DFT results

Q: What does r²SCAN give for MgZn2-type UNi<sub>2</sub>(0001)?
A: The surface energy per unit area is 1.92 J/m2.

Task: estimate the r²SCAN result for Fe<sub>3</sub>Rh<sub>4</sub>Ge in No. 229.
Answer: highest magnetic moment on any atom 3.38 μB, μ_0M_s 0.00 T, absolute spin polarisation at the Fermi level 0.00 % and min(E<sub>non</sub>-FM) − E<sub>FM</sub> -9 meV per magnetic atom

Task: estimate the r²SCAN result for the (11-23) surface of Zr3O2 in R-3c.
Answer: surface energy per unit area 1.66 J/m2

Task: estimate the HSE06+D3 result for AgCuIn<sub>2</sub>Te<sub>4</sub> in No. 82.
Answer: computed E<sub>gap</sub> 1.14 eV

Task: estimate the r²SCAN result for Ti<sub>3</sub>PN in No. 63.
Answer: computed E<sub>gap</sub> 0.00 eV

Task: estimate the r²SCAN result for Mg<sub>5</sub>Rh<sub>6</sub>Ge in No. 71.
Answer: computed E<sub>gap</sub> 0.00 eV

Q: What does RPBE give for Cd<sub>3</sub>(PO<sub>4</sub>)<sub>2</sub>(011) in No. 14 (remark: on (011), next to Cd and O)?
A: The activation barrier E<sub>a</sub> for dissociating gaseous H<sub>2</sub> on the surface, calculated with the RPBE functional is 0.39 eV, the RPBE energy of the H<sub>2</sub> dissociation transition state relative to the gas-phase molecule and clean surface is 0.39 eV and the RPBE energy of H<sub>2</sub> fragments coadsorbed on neighboring sites is -0.15 eV.

Task: estimate the r²SCAN result for rock-salt YTe in No. 225.
Answer: bulk modulus 66 GPa
In the lab, it shows a bulk modulus of 67 GPa (powder, high-pressure energy-dispersive XRD).

Task: estimate the r²SCAN+rVV10 result for Y<sub>3</sub>GaN<sub>2</sub>(20-21) in No. 194.
Answer: surface energy per unit area 1.39 J/m2

Task: estimate the r²SCAN result for MnCo2Al8 in Cmmm (no spin).
Answer: V/N 16.0 A^3/atom

Q: What does the study of a defect (r²SCAN+rVV10, against HSE06's band edges, with one trapped carrier's self-interaction removed) give for Sb on Te's site in AgMg2AlTe4 in I-42m?
A: The formation energy of the defect with the Fermi level at mid-gap, under growth conditions that favour it is 1.24 eV.

Task: estimate the r²SCAN+U result for Ag<sub>2</sub>MgMnO<sub>4</sub> in No. 10.
Answer: formation energy per atom -1.61 eV/atom

Task: estimate the r²SCAN+rVV10 result for Ba<sub>3</sub>OTe<sub>2</sub> in No. 129.
Answer: formation energy per atom -2.38 eV/atom

Task: estimate the r²SCAN result for Ta<sub>18</sub>GaGe<sub>11</sub> in No. 5 (non-spin-polarized).
Answer: V/N 16.5 A^3/atom

Task: estimate the r²SCAN result for Rb2InGe4As7 in Cm (no spin).
Answer: formation energy per atom -0.28 eV/atom

Task: estimate the r²SCAN+rVV10 result for the (001) surface of Sr2(O2)F2 in C2/m.
Answer: ionization potential (IP) 4.86 eV